Q: What does DFT-PBEsol give for RbLi2SbCl6 in No. 148?
A: The K_0 is 15 GPa.

Task: estimate the DFT-r2SCAN result for ZrSnPt2Se8 in No. 1 (remark: doubtful: it includes the strain energy of another functional's geometry).
Answer: energy difference ΔE with respect to the P2/m ordered configuration -17.97 meV/atom

Q: What does DFT-PBEsol give for Zr2PdMn3Al2 in No. 156 (under biaxial strain of -0.8% in the (10-10) plane)?
A: The net spin moment is 0.9 μ_B/atom.

Task: estimate the PBEsol+DMFT result for NbPd3Pt5 in No. 44.
Answer: largest long-lived d-shell local moment in the paramagnetic state 0.050 μ_B, largest instantaneous d-electron local moment 1.704 μ_B and effective mass enhancement 1.031

Q: What does DFT-r2SCAN give for LaRu2GeSi in No. 107 (under biaxial strain of +1.5% in the (001) plane)?
A: The ε_zz (z normal to the (001) plane) is -1.236 %.

Q: What does SCAN give for SnTi3C2Se2 in P3m1 (at 4 GPa)?
A: The DOS within ~0.2 eV of E_F is 0.371 states/eV per atom.

Q: What does DFT-PBEsol give for CaSnTeO6 in No. 149 (uniaxial strain ε = +3% along [1-100])?
A: The volume per atom is 14 Å³/atom.

Q: What does DFT-HSE06 give for BaCdBiF in P4/nmm?
A: The calculated band gap E_g is 0.8 eV.

Q: What does rVV10 give for Ge6H22N2O6P2 in P21/c?
A: The m_e* is 0.89 m0.

Task: estimate the DFT (LDA) result for MnPd2Al4 in R-3m (spins ferromagnetic).
Answer: DOS within ~0.4 eV of E_F 0.561 states/eV per atom, spin polarization ratio near the Fermi energy -55.31 % and largest atomic spin magnetic moment 1.758 μ_B

Q: What does DFT-PBEsol give for MnIrCoSn in F-43m (+1% uniaxial strain along [110])?
A: The ρ is 12.34 g cm⁻³, the mean nearest-neighbour distance is 2.638 Å, the minimum distance from Mn to its nearest neighbors is 2.636 Å, the longest Mn bond length in the first coordination shell is 2.660 Å and the ⟨ε_⊥⟩ is -0.339 %.

Q: What does MACE-MPA-0 (machine-learned potential) give for BaZnSi in No. 194?
A: The Hill shear modulus is 28.00 GPa, the E_VRH is 69.17 GPa, the elastic constant C11 is 88.94 GPa, the elastic constant C12 is 25.54 GPa, the elastic constant C13 is 24.32 GPa and the elastic constant C33 is 68.37 GPa.

Task: estimate the rev-vdW-DF2 result for zinc telluride in No. 62.
Answer: Hill shear modulus 12.72 GPa, E_VRH 31.40 GPa, polycrystalline Poisson's ratio ν (Hill average) 0.234, isotropic aggregate V_P 2.588 km/s and transverse sound velocity v_t of the polycrystalline aggregate 1.525 km/s
Measurements on ZnTe (F-43m) find a shear modulus of 23.4 GPa, a Young's modulus of 61.1 GPa, a Poisson's ratio of 0.31 and a longitudinal speed of sound of 3.8 km/s (298 K).

Task: estimate the PBEsol+SOC result for PuIn3 in No. 221 (remark: not the ground state).
Answer: net spin moment 1.3 μ_B/atom

Q: What does GW (G₀W₀@r2SCAN) give for Cs3K2AgSb2 in No. 166 (under biaxial strain of -2.4% in the (10-10) plane)?
A: The calculated lowest direct band-gap energy E_dir is 2.417 eV.

Task: estimate the DFT-PBEsol result for GdSiO in No. 166.
Answer: ρ 6.412 g cm⁻³, mean nearest-neighbour distance 2.310 Å, lattice constant a 3.800 Å, unit-cell parameter c 25.02 Å and average distance from the Gd site to its 4 nearest neighbors 2.282 Å